Computed values

crystal & symmetry & case & functional & remark & result & measured \\
\hline
monoclinic Cd$_{4}$ZnHgTe$_{6}$ & #6 & uniaxially strained by +2.25% along [010], zero transverse strain & HSE06@PBE & - & computed VBM–CBM gap 1.02 eV & - \\
hexagonal ordered Sn$_{0.5}$Si$_{0.5}$C & #187 & - & GW (G₀W₀@PBE) & - & computed VBM–CBM gap 0.91 eV & - \\
monoclinic Pt$_{2}$AgCu$_{3}$ & #6 & - & DFT (PBEsol) & - & V/N 13.6 Å³/atom & - \\
trigonal ordered WSe$_{1.25}$Te$_{0.75}$ & #156 & -1.2% (0001) biaxial strain & PBE0@PBE & - & computed VBM–CBM gap 1.64 eV & - \\
corundum-type Ti2O3 & R-3c & - & GFN1-xTB (tight binding) & - & DOS within ~0.2 eV of E$_{F}$ 1.798 states/eV per atom & - \\
trigonal Cd$_{2}$HgSeTe$_{2}$ & #156 & - & Stillinger-Weber (force field) & - & V/N 31.8 Å³/atom & - \\
orthorhombic Si$_{7}$C$_{3}$Ge$_{4}$ & #44 & under 2.5 GPa & DFT-LDA & - & computed VBM–CBM gap 0.00 eV & - \\
tetragonal Mg$_{2}$CdZnO$_{4}$ & #123 & -3% (001) biaxial strain & SevenNet-l3i5 (machine-learned potential) & without LO-TO splitting & highest optical phonon frequency at Γ 617 1/cm & - \\
FeSi-type MnSi & - & under biaxial strain of -1.5% in the (001) plane, other dimensions fixed & DFT (PBEsol) & - & total magnetic moment per atom 0.46 μB/atom & unstrained MnSi (cubic B20, P213): saturation moment per atom = 0.2 μB (single crystal, SQUID magnetometry) \\
Sc2SeTe2 & - & sheet, -1.2% uniaxial strain in its plane, at right angles to a shortest lattice vector & DFT (PBE) & - & direction-averaged hole mass m$_{h}$ (harmonic mean) 0.185 mₑ; elastic strain energy 1.077 meV/atom; 2D uniaxial stress σ (positive in tension) -0.831 N/m & - \\
CrVSb2 & P-3m1 & - & PET-OMat-S (machine-learned potential) & - & softest optical mode frequency at q = 0 (negative if unstable) 130.4 1/cm & - \\
Ni3CuIn2 & P-6m2 & - & r2SCAN meta-GGA & - & DOS within ~0.2 eV of E$_{F}$ 0.512 states/eV per atom & - \\
rhombohedral MgZnSiGeO$_{6}$ & #146 & - & DFT-LDA & - & computed VBM–CBM gap 3.31 eV & - \\
VNbMo2O10 & P4mm & +3.6% shear strain between [001] and [100] & DFT (PBEsol) & - & DOS within ~0.4 eV of E$_{F}$ 0.264 states/eV per atom; spin polarization around the Fermi energy -4.31 %; max. atomic spin moment m$_{s}$ 0.481 μB & - \\
rhombohedral ordered NiS$_{0.5}$Te$_{0.5}$ & #160 & - & PBE+D3(BJ) & - & unit-cell edge length a 3.576 Å; cell parameter along the c axis 17.96 Å; crystal density 6.939 g/cm³; average nearest-neighbor distance ⟨d$_{NN}$⟩ 2.319 Å; shortest center-to-vertex distance in the Ni coordination polyhedron 2.171 Å; longest center-to-vertex distance in the Ni coordination polyhedron 2.470 Å & - \\
hexagonal TaC & #186 & - & DFT (PBE) & without LO-TO splitting & highest optical phonon frequency at Γ 631 1/cm & - \\
orthorhombic CsCNSe & #62 & - & MACE-MPA-0 (machine-learned potential) & - & V/N 31.5 Å³/atom & - \\
monoclinic HfNbN$_{2}$ & #8 & -1% (001) biaxial strain & DFT (PBEsol) & - & DOS within ~0.4 eV of E$_{F}$ 0.327 states/eV per atom; elastic strain energy 4.685 meV/atom; mean in-plane stress σ$_{∥}$ (positive = tensile) -6.704 GPa & - \\
GaAl2As2Sb & P3m1 & - & DFT (PBEsol) & - & K$_{0}$ 63 GPa & - \\
orthorhombic Nb$_{2}$O$_{5}$ & #65 & - & DFT (PBEsol) & - & longest center-to-vertex distance in the O coordination polyhedron 2.212 Å & - \\
tetragonal KNbO$_{3}$ & #99 & - & DFT-LDA & - & computed VBM–CBM gap 1.53 eV & - \\
YScInN3 & I4mm & +4.5% biaxial strain in the (110) plane & DFT (PBE) & - & strain along the (110) plane normal -3.025 % & - \\
orthorhombic W$_{2}$MoO$_{9}$ & #65 & -1% (001) biaxial strain & DFT (PBEsol) & - & elastic strain energy 4.796 meV/atom; mean in-plane stress σ$_{∥}$ (positive = tensile) -4.782 GPa & - \\
rorisite (CaFCl) & - & under biaxial strain of +3.6% in the (100) plane, other dimensions fixed & DFT (PBE) & - & computed VBM–CBM gap 5.64 eV & - \\